First-principles data

- BiSbTe3, sheet: HSE03 (remark: doubtful) electron affinity χ 4.45 eV
- Pb2GaNbO6 (P4/mmm): GGA-PBEsol calculated band gap 1.15 eV
- Pd4Al3Ge (R3): GGA-PBE density of states within about 0.2 eV of the Fermi energy 0.212 states/eV per atom
- EuPd2Sn2 (P4/nmm): GGA-PBEsol cell parameter a 4.536 Å, lattice constant c 10.69 Å, calculated density 9.092 g/cc, nearest-neighbor distance averaged over all atoms 2.786 Å, shortest center-to-vertex distance in the Eu coordination polyhedron 3.452 Å, longest Eu bond length in the first coordination shell 3.541 Å; vs measured: a = 4.624, c = 10.458 Å (single crystal, single-crystal X-ray diffraction)
- Sb3GaSe4Te2, 2D sheet: PET-OMAD-S+D3(BJ) (machine-learned potential) (remark: without LO-TO splitting) maximum zone-center phonon frequency (no LO-TO splitting) 268 cm-1
- CoPd3Ni2 (Amm2), +3% (001) biaxial strain: GGA-PBEsol longest Pd bond length in the first coordination shell 2.724 Å, strain perpendicular to the (001) plane -2.663 %
- Si2GeO6 (C222): rigid-ion Morse (force field) volume 14.9 A^3/atom
- PdPtGeSi (Pm): DFT-LDA density of states within about 0.4 eV of the Fermi energy 0.266 states/eV per atom
- Ag3GaO3 (R32): GGA-PBEsol cell parameter a 10.72 Å, lattice constant c 3.035 Å, calculated density 7.282 g/cc, nearest-neighbor distance averaged over all atoms 1.955 Å
- CdBe5Se6 (P3m1): GGA-PBEsol lowest zone-centre optic mode frequency (negative when imaginary) 33.41 cm-1, average ε∞ 6.479, isotropically averaged refractive index n(λ → ∞) 2.545
- Mo2Se3Te (P3m1), -0.75% uniaxial strain along [0001]: PBE+D3(BJ) lowest zone-centre optic mode frequency (negative when imaginary) 32.54 cm-1
- HfZr2TiO8 (Pm), +1% axial strain along [001] at fixed cross-section: GGA-PBE calculated band gap 3.46 eV
- Cr2Te3 (R-3), uniaxial [0001] strain of +1.2%: GGA-PBEsol (remark: doubtful) density of states within about 0.2 eV of the Fermi energy 0.302 states/eV per atom, spin polarization around the Fermi energy 47.74 %
- magnetite (Fe3O4) (Fd-3m), +1% uniaxial strain along [001]: GGA-PBEsol volume 10.1 A^3/atom; vs measured: unstrained Fe3O4 (Fd-3m): volume = 10.50 Å³/atom (diffraction)
- RuNiGa2 (P4/mmm), +4.5% [100]/[001] shear strain: DFT-LDA nearest-neighbor distance averaged over all atoms 2.474 Å, shortest center-to-vertex distance in the Ni coordination polyhedron 2.460 Å, longest Ni bond length in the first coordination shell 2.972 Å
- Mg2CdZnO4 (Pmm2): GGA-PBEsol harmonic mean of the directional hole effective masses 1.273 m_e
- TaMo (Cmmm), +0.75% (100) biaxial strain: PET-OMat-S (machine-learned potential) volume 17.0 A^3/atom
- ScVZn2 (P4/mmm), +2.4% [100]/[001] shear strain: MACE-MPA-0 (machine-learned potential) strain energy 2.034 meV atom⁻¹, shear stress 1.667 GPa
- TaRu2 (Fd-3m): SevenNet-0 (machine-learned potential) volume 15.6 A^3/atom
- BaCaTi2O6 (I-42m), +3.6% equibiaxial strain in (100), other strain components zero: GGA-PBEsol average of the two in-plane principal stresses (tension taken as positive) 13.28 GPa
- Hf2ZrTiSe8 (P-3m1), -1.2% (0001) biaxial strain: r2SCAN+D3(BJ) volume 24.0 A^3/atom
- Ge3N4 (P31c): GGA-PBE calculated band gap 1.98 eV
- Pb4SnSe5 (I4/mmm): GGA-PBE volume 29.9 A^3/atom
- LiOsO3 (R-3c), -3% (0001) biaxial strain: GGA-PBEsol density of states within about 0.2 eV of the Fermi energy 0.573 states/eV per atom, strain energy 16.94 meV atom⁻¹, average of the two in-plane principal stresses (tension taken as positive) -9.185 GPa